vdW-DF2 run on tetragonal Bi2VAlO6 (space group P4/mmm) finished: density of electronic states g(E) within roughly 0.2 eV on either side of the Fermi level = 0.300 states/eV per atom, spin polarization around the Fermi energy = 72.67 %, largest atomic spin magnetic moment = 1.508 μB
DFT (LDA) run on trigonal Zr3S2Se2Te2 (space group P3m1), P3m1 ordering, 17% unlike pairs finished: density of electronic states g(E) within roughly 0.4 eV on either side of the Fermi level = 0.304 states/eV per atom
BEEF-vdW run on KHBr2 (space group R-3m) finished: orientationally averaged effective hole mass (harmonic average) = 1.587 m_e, elastic stiffness c11 = 10.70 GPa, elastic stiffness c12 = 7.19 GPa, elastic stiffness c13 = 9.54 GPa, elastic stiffness c33 = 23.97 GPa
rVV10 run on monoclinic Bi2Se2Te (space group Pm) finished: Voigt–Reuss–Hill shear modulus = 19.82 GPa, VRH-averaged elastic modulus E = 50.11 GPa, Voigt-Reuss-Hill Poisson ratio ν_VRH = 0.264
HSE06+D3 run on rhombohedral GeI3 (space group R-3) finished: calculated VBM–CBM gap = 2.89 eV
DFT (PBEsol) run on PbZrTi2O7 (space group P21/m), on the lattice of PbHf2ZrO7 finished: me* = 3.46 m_e
DFT (r2SCAN) run on tetragonal Pd8Al (space group I4/mmm), pressurized to 3 GPa finished: density of electronic states g(E) within roughly 0.2 eV on either side of the Fermi level = 1.016 states/eV per atom
DFT (r2SCAN) run on trigonal Al6NP4As (space group P3m1) finished: cell volume per atom = 19.1 Å³/atom
PET-OMat-S (machine-learned potential) run on Pd12AuSn3 (space group P4/mmm), -2% uniaxial strain along [001] finished: cell volume per atom = 16.3 Å³/atom
hybrid DFT (HSE06) run on tetragonal SrCu2O2 (space group I41/amd), (100) plane strained biaxially by +1% finished: cell volume per atom = 15.0 Å³/atom
DFT (PBEsol) run on cubic PuGe3 (space group Pm-3m) (remark: not the ground state) finished: E_form = -0.53 eV atom⁻¹
hybrid DFT (HSE06) run on BiO2 (space group C2/c), +1.5% biaxial strain in the (100) plane finished: calculated minimum direct band gap = 2.388 eV, E_strain = 1.304 meV atom⁻¹, average in-plane stress (tensile positive) = 1.732 GPa; vs experiment: unstrained BiO2 (C2/c): optical gap 2.0 eV (at an unstated temperature)